How well do first-principles methods describe C6H6BrFeNO3S2 (P21/c)?

Volume
- calculated, r2SCAN+rVV10: 13.27 Å³/atom
- experiment: 14.25 Å³/atom (150 K, diffraction)